Calculated properties

* trigonal B2NP (space group P3m1): DFT-r2SCAN m_e* 0.41 m0
* rhombohedral Ag3Br6Gd (space group R-3): PBE+U lattice constant a 7.274 Å, c-axis lattice parameter 19.73 Å
* trigonal AlBN2 (space group P3m1): DFT-PBEsol ΔE_f -1.06 eV per atom
* Heusler Cu2InLu: DFT-PBEsol electronic DOS in a window of about ±0.2 eV centered on the Fermi energy 0.354 states/eV per atom, average v_F 7.169 10⁵ m/s
* hexagonal B2MgMn2Ni (space group P6422): DFT-PBE net magnetization 0.80 μB per atom
* tetragonal B4ErNi4 (space group P42/n): DFT-PBE atomic volume 10.4 Å³/atom
* orthorhombic Co5Fe6V (space group Cmmm), shear strain of +6.75% between the [100] and [010] directions: WC (remark: doubtful) net magnetization 1.93 μB per atom
* orthorhombic Co2Ni3Si10 (space group Immm), -1.5% uniaxial strain parallel to [100]: DFT-r2SCAN atomic volume 12.6 Å³/atom
* zinc-blende tin carbide: HSE06+D3(BJ) calculated bandgap energy 1.41 eV
* cubic hafnium oxide (space group Fm-3m): DFT-PBEsol atomic volume 10.6 Å³/atom; vs experimental value: volume 11.15 Å³/atom (diffraction)
* rhombohedral K2Nb2O3Se3 (space group R3m): DFT-PBE atomic volume 19.2 Å³/atom
* Al3AsSb2 (space group Imm2), +2.4% biaxial strain in the (001) plane: HSE06@PBE calculated bandgap energy 1.45 eV